First-principles data

Within r2SCAN ΔSCF with a full core hole, the oxygen-bridged dimer H2N–Si–O–Si(NH)–Cl at an applied strain of +0.5% is found to have a Si 2p core-level shift of the left atom of 1.41 eV and a Si 2p core-level shift of the right atom of 2.02 eV.
lithium titanyl phosphate (LiTiO(PO4)) in Pna21 was studied in DFT-r2SCAN, where its r2SCAN electronic dielectric constant equals 3.26.
Within DFT-r2SCAN, Zr3Tl2C2 in R-3m is found to have a magnetic moment per atom of 0.00 Bohr magnetons per atom.
Within an estimate of Eu²⁺'s light (r2SCAN+U ΔSCF and a learned potential's force constants), calcium cyanamide (CaCN2) in Pnma is found to have an estimated energy difference between the Eu(II) absorption and emission maxima of 0.23 eV and an estimated spectral width of the luminescence band of divalent europium at 300 K of 208 meV.
the OV⁰ defect with side-site Ge in cubic SiC (6.4% C-13, 0.5% Si-29) strained by (−1%, −1%, 0%) was studied in our DFT code (PBE, 216 sites) and PyCCE, where its number of nuclear memory qubits per defect equals 0.847 and its T2* (Ramsey) equals 0.663 µs.
A (001) slab of ordered NaBa0.5Sr0.5As in P4/nmm was studied in r2SCAN+rVV10, where its ionization potential (same functional as the slab calculation) equals 1.94 eV and its electron affinity (EA) from the exchange-correlation functional used for the slab equals 1.20 eV.
Within VASP (PBE, initial state), the NC–Si(μ-CH2)Si–NH2 dimer structure strained by −1% is found to have a Si 2p core-level shift of the right atom of -0.04 eV.
Within r2SCAN+rVV10, a (001) slab of Th2PaO5Te in P4/nmm is found to have an electron work function of 4.68 eV.
potassium tetrafluoropalladate(II) (K2PdF4) in I4/mmm was studied in r2SCAN+rVV10, where its magnetic moment per atom equals 0.00 Bohr magnetons per atom.
silver thioarsenate (Ag3AsS4) in Pmn21 was studied in DFT-r2SCAN, where its atomic volume equals 22.6 Å³/atom. When it is measured, the volume is 22.33 Å³/atom (diffraction).
A (111) slab of K2CaRuH6 in Fm-3m was studied in r2SCAN+rVV10, where its E_surf equals 0.70 J/m2.
Within DFT-HSE06, cadmium pyroniobate (Cd2Nb2O7) in Fd-3m is found to have a calculated minimum vertical gap between the valence and conduction bands of 4.01 eV.
LuCu4Be in R3m was studied in DFT-r2SCAN, where its formation energy equals -0.20 eV atom⁻¹.
disodium tungstate (Na2WO4) in Fd-3m was studied in DFT-r2SCAN, where its atomic volume equals 13.4 Å³/atom. Experimentally, it has a volume of 13.59 Å³/atom (298 K, diffraction).
Si: silicon with 1 C, 1 F and 1 H added, and 3 Si removed, in charge state −1, structure a5444b was studied in our DFT code (PBEsol), where its energy change from the start equals -0.62 eV.
KSrSb in P63/mmc was studied in r2SCAN+rVV10, where its atomic volume equals 34.6 Å³/atom.
Within DFT-r2SCAN, a (103) slab of RaNi2As2 in I4/mmm (NM calculation) is found to have an E_surf of 0.57 J/m2.
Within DFT-r2SCAN, LaPtSi in I41md is found to have an atomic volume of 22.2 Å³/atom.
The (10-11) surface of NiAs-type NbS in P63/mmc was studied in DFT-PBE, where its electron work function equals 3.79 eV.
MgMo2B2 in P4/mbm was studied in DFT-PBEsol, where its density equals 7.07 g/cm3 and its electronic density of states at the Fermi level N(EF) equals 0.65 per eV per atom.
a homoepitaxial Pd(100) film grown at 445 K and 0.01 ML/s was studied in PBE barriers and bonds in kinetic Monte Carlo, where its log₁₀ of the nucleation density in islands/cm² equals 12.02 and its bare seed fraction at 1 ML equals 5.33 %.
Within DFT-r2SCAN, TlCuBeSe2 in Cmme is found to have a formation energy of -0.53 eV atom⁻¹.
Within DFT-HSE06, Pb3Cu2Si2S8 in C2 is found to have a calculated Eg of 2.07 eV.
Within HSE (33% exact exchange) defect energies in mass action, 10^18.41 cm⁻³ Na-doped SnS from growth at 300 °C and anion share 1 (remark: an upper limit) is found to have a log10 of the compensating charge concentration in cm⁻³ of 12.